Simulation summary

Experiment gives BN (F-43m) an electronic permittivity of 4.5. Experiment gives BN (hexagonal layered (hBN), P63/mmc) a size of the birefringence of 0.9 (single crystal, at 250 nm, optically negative, imaging spectroscopic ellipsometry). Experiment gives BN (phase not stated) a refractive index of 2.0727 (at 1.22364e+06 nm, at 245 GHz). At the DFT-PBE level, w-BN (P63mc) shows a lowest zone-centre optic mode frequency (negative when imaginary) of 471.7 cm⁻¹, an average ε_∞ of 4.623, a static refractive index n(0) averaged over directions of 2.150 and a signed birefringence (n_ε − n_ω) of 0.038.
According to MACE-MPA-0 (machine-learned potential), PbSrHf2O6 (P4/mmm) has an elastic stiffness constant C44 of 74.90 GPa, a Poisson's ratio ν_H in the Hill approximation of 0.272, a polycrystalline longitudinal sound velocity of 5.760 km s⁻¹, a polycrystalline transverse sound velocity of 3.221 km s⁻¹ and a Debye temperature Θ_D from the average sound velocity of 440.1 K.
At the MACE-MPA-0 (machine-learned potential) level, ScCuOTe (Pmm2) (remark: doubtful: it relaxed to a cell whose proportions differ from the given one's by over 8%) shows an E_f of -1.45 eV per atom.
According to DFT-PBEsol, TaVN2 (P-6m2) (-1% biaxial strain in the (0001) plane) has a lowest zone-centre optic mode frequency (negative when imaginary) of 233.9 cm⁻¹.
According to DFT-PBEsol, NaCu3O2 (R-3m) (remark: doubtful) has an average ε_∞ of 5.983 and a static refractive index n(0) averaged over directions of 2.446.
According to DFT-PBE, LaLuAl2O6 (I-42m) (+3% biaxial strain in the (001) plane) has an energy difference ΔE with respect to the unstrained lattice of 16.27 meV per atom and an average in-plane stress (tensile positive) of 7.663 GPa.
According to DFT-PBEsol, BaZnAsI (Pmm2) has an atomic volume of 37.7 Å³/atom.
At the DFT-PBE level, IrIn2 (Fddd) ((010) plane strained biaxially by -1.6%) shows a unit cell dimension a of 5.322 angstrom, a b lattice parameter of 10.12 angstrom, a c-axis lattice parameter of 18.00 angstrom, a density ρ of 11.57 g/cm^3, an average distance from each atom to its closest neighbor of 2.735 angstrom and a minimum distance from Ir to its nearest neighbors of 2.713 angstrom.